Formula  Space group  Case  experiment  Theory  Remark  Result
Ga₄In₃SbAs₆  Cm, no. 8  -2% biaxial strain in the (001) plane  -  PBEsol  -  calculated band gap 0.00 eV
Sn3S2Se2Te2  P3m1  -  -  HSE06+D3(BJ)  doubtful: it includes the strain energy of another functional's geometry  formation energy -0.32 eV/atom
BaSr2Ca3  P4/mmm  +2% biaxial strain in the (100) plane  -  r2SCAN+D3(BJ)  -  volume 50.0 Å³/atom
C4H5NO4S  P-1  -  -  GW (G0W0 from r2SCAN)  -  calculated band gap 6.41 eV
La4SnPTe2  P2/m  -  -  r2SCAN+SOC  -  volume 33.2 Å³/atom
Sn₂Ge₂SeSTe₂  Pm, no. 6  -  -  PBE0  -  calculated smallest direct gap 1.189 eV
delafossite CuSmO₂  -  -  -  r2SCAN  doubtful: it includes the strain energy of another functional's geometry  formation energy -2.35 eV/atom
Cu₃Ni₃Ti₂  R32, no. 155  -  -  HSE06  -  density of states within about 0.2 eV of the Fermi level 0.310 states/eV per atom
MnBAsO  Pmc2₁, no. 26  at 12 GPa  -  r2SCAN  -  net magnetic moment 0.00 μB/atom
SnMnTl₄F₁₂  R3̄m, no. 166  at 2 GPa  -  r2SCAN  -  largest spin moment on one atom 2.757 μB
ZrP₂O₆H₂  P3̄m1, no. 164  -0.8% biaxial strain in the (0001) plane  -  HSE06+D3  -  calculated band gap 6.28 eV
CdZnHfMg  Pmmm, no. 47  -  -  vdW-DF-cx  -  density of states within about 0.4 eV of the Fermi level 0.432 states/eV per atom
SnNiCu₂  P4/mmm, no. 123  -  -  PBEsol  without LO-TO splitting  highest zone-center phonon frequency 226 cm-1
NbTa₄CrB₆  P2/m, no. 10  on the lattice of CrTa4NbC6  -  HSE06  -  density of states within about 0.4 eV of the Fermi level 0.193 states/eV per atom
Co2Ir2NiAg  Amm2  -  -  SevenNet-0 (machine-learned potential)  -  shear modulus (Hill average) 57.48 GPa; Young's modulus (Hill average) 157.2 GPa; Poisson's ratio (Hill average) 0.367; longitudinal speed of sound in a polycrystal 4.458 km/s; transverse speed of sound in a polycrystal 2.044 km/s; elastic Debye temperature 288.3 K
weberite-type NbGd₃O₇  C222₁, no. 20  -  -  PBEsol  -  calculated band gap 2.43 eV
NiTiSc  Pnma, no. 62  -  -  HSE12s  -  density of states within about 0.4 eV of the Fermi level 0.483 states/eV per atom
Sn₂VHfS₈  P3m1, no. 156  spins alternating (10-10) planes  -  rVV10  -  net magnetic moment 0.00 μB/atom
Pt₃Fe  R3̄m, no. 166  on the lattice of MoPt3  -  EAM (force field)  -  shear modulus (Hill average) 40.06 GPa; Young's modulus (Hill average) 111.1 GPa; elastic constant C11 235.6 GPa; elastic constant C12 143.4 GPa; elastic constant C13 125.3 GPa; elastic constant C33 215.4 GPa
CrAs₂  Pnnm, no. 58  spins up-down-up-down  -  PBEsol  -  net magnetic moment 0.00 μB/atom
Ga₅FeZr₆  Immm, no. 71  -  -  HSE06  -  calculated band gap 0.00 eV
HfMoN2  P4/mmm  on the lattice of TiMoN2  -  HSE06  -  calculated band gap 0.00 eV
β-Ga₂Se₃  -  +0.5% uniaxial strain along [010]  unstrained Ga2Se3 (Cc): volume 24.56 Å³/atom (diffraction)  r2SCAN  -  volume 25.2 Å³/atom
HgCs  Pm3̄m, no. 221  -  -  r2SCAN  -  transverse speed of sound in a polycrystal 0.820 km/s; elastic Debye temperature 75.85 K